At the HSE06 level, a nitrogen atom occupying an oxygen lattice site in Ba4O3 (P-43m) shows a (0/1−) charge transition level above the VBM of 0.02 eV and a (0/1−) charge transition level below the CBM of 0.43 eV.

At the r²SCAN level, Mg5HfPt6 (Cmmm) shows an energy above the ground-state hull of 7 meV/atom.

At the r²SCAN level, the 189Os Mössbauer spectrum of Os2O5 (C2/c) shows an Os quadrupole interaction eQV_zz of 4.83 mm/s, an osmium electric field gradient (Vzz) of 6.79 ×10²¹ V/m² and an EFG asymmetry (Os) of 0.37.

According to r²SCAN, La2Zn3Ga4Sn (P-4m2) has a rigidity modulus of 30.3 GPa, a Young modulus of 80.0 GPa and a Ranganathan–Ostoja-Starzewski anisotropy index of 0.45.

At the HSE06 level, an aluminum monovacancy in Ti2Ni2AlBi (I-42d) shows a (3+/2+) charge transition level above the VBM of 0.17 eV, a (3+/2+) charge transition level below the CBM of 0.49 eV, a (2+/1+) charge transition level above the VBM of 0.25 eV, a (2+/1+) charge transition level below the CBM of 0.41 eV, a (1+/0) charge transition level above the VBM of 0.31 eV and a (1+/0) charge transition level below the CBM of 0.35 eV.

According to r2SCAN with HSE06 band edges, interstitial barium in Ba2SrO3 (Immm) (Δμ at the growth limit of lowest defect ΔHf) (remark: further charges may be stable) has a formation energy E_f of the defect with charge +2 for a Fermi level at the top of the valence band of -1.61 eV, a formation energy E_f of the defect with charge +1 for a Fermi level at the top of the valence band of 1.92 eV and a formation energy E_f of the defect with charge 0 for a Fermi level at the top of the valence band of 5.45 eV.

According to r2SCAN+rVV10, a film of strontium hydride chloride (001) (P4/nmm) on copper vanadium selenide (100) (P-43m) has a W_sep of 0.32 J/m2 and an interface dipole of -0.71 eV.

At the r²SCAN level, Ta2V2AuC3 (P63/mmc) shows a tantalum electric field gradient (Vzz) of -2.11 ×10²¹ V/m², an EFG asymmetry (Ta) of 0.10, an absolute value of eQV_zz/h at the tantalum nucleus of 162 MHz and a highest NQR transition frequency for Ta of 34.6 MHz.

At the r²SCAN level, the 197Au Mössbauer spectrum of Pd4AuBi2 (C2/m) shows an Au quadrupole splitting of 1.20 mm/s, a gold electric field gradient (Vzz) of 10.0 ×10²¹ V/m² and an EFG asymmetry (Au) of 0.92.

According to HSE06 with spin–orbit coupling, LiB6C (Amm2) has a thermoelectric power of the undoped crystal at 900 K with density-of-states scattering of -775 uV/K.

At the r²SCAN level, Ta2Ru3Sn (Pmmm) shows an energy above the ground-state hull of 95 meV/atom, an E_coh per atom of 6.65 eV atom⁻¹, a total density of states (TDOS) at EF of 0.65 per eV per atom, a γ_bare of 9.18 mJ/(mol K²), a ρ of 13.58 g/cc and a formation energy with SOC of -0.306 eV atom⁻¹.

According to r²SCAN, CsRbBiF6 (P-31c) has a conduction-band effective mass parallel to the ab plane of 31 m_0 and an effective electron mass in the c direction of 24 m_0.

At the r2SCAN+rVV10 level, Sr8RhCu2 (C2/m) shows a rhodium electric field gradient (Vzz) of -1.60 ×10²¹ V/m², an EFG asymmetry (Rh) of 0.72, a copper electric field gradient (Vzz) of 2.55 ×10²¹ V/m², an EFG asymmetry (Cu) of 0.87, an absolute value of eQV_zz/h at the copper nucleus of 13.6 MHz and a highest NQR transition frequency for Cu of 7.59 MHz.

At the MS2 level, CsCl-type PdIn shows a ΔEf of -0.57 eV atom⁻¹. As measured, PdIn (Pm-3m) has a formation enthalpy of -122.8 kJ/mol, or -0.6364 eV/atom (powder, 320 K, liquid-tin solution calorimetry).

At the r2SCAN+rVV10 with dielectric-dependent hybrid r2SCAN band edges level, F-43m CuCl(100) on I-42d ZnGeP2(100), fit 2 (remark: this method missed its lab check) shows a valence-band edge of the film above that of the substrate of -0.77 eV and a conduction-band edge of the film above that of the substrate of 0.39 eV.

At the r2SCAN with spin–orbit coupling level, Co2Ni2Pt (C2/m) shows an orbital moment μL of Ni for b-axis magnetisation of 0.038 μ_B, an orbital moment μL of Pt for b-axis magnetisation of 0.107 μ_B and an orbital moment of Ni with magnetisation in the [0.53 0 1] direction of 0.031 μ_B.